DyPd5Ga (P4/mmm)
functional: r2SCAN
remark: 4f levels left out
calculated E$_{gap}$: 0.00 eV

Sb1 Si1 Te3 (R-3)
functional: r2SCAN
calculated minimum vertical gap between the valence and conduction bands: 0.92 eV
bandgap calculated with spin–orbit coupling (SOC): 0.68 eV
experiment: band gap = 0.6 eV (powder, optical absorption edge)

Mn1 Ni2(116) surface (I4$_{1}$/amd)
functional: r2SCAN
molecular CH$_{4}$ adsorption energy (DFT, r2SCAN): -0.06 eV

Cu2CdSnTe3Se (Cm), neutral Cu vacancy
functional: r2SCAN
total magnetic moment change ΔM upon vacancy formation: 0.00 Bohr magnetons

Se3 Sn1(102) surface (P2$_{1}$/m)
functional: r²SCAN+rVV10
E$_{surf}$: 0.25 J m⁻²

Ge1 O4 Sn1 (Cmmm)
functional: r2SCAN
degree of elongation of the equilibrium particle shape: 1.17
Wulff shape flatness: 1.03
area fraction of the dominant facet family in the Wulff shape: 19 %
Wulff-shape surface energy Σγ_hkl A$_{hkl}$/ΣA_hkl: 1.416 J m⁻²
E$_{form}$ (5 nm NP): -1.675 eV/atom
Wulff crystal sphericity: 0.96

Ca2 Hf1 O4 (Pbam)
functional: r2SCAN
formation energy of a surface O vacancy: 6.27 eV

In3 S6 Sc1 (I4$_{1}$/amd)
functional: HSE06
enthalpy of formation: -1.03 eV/atom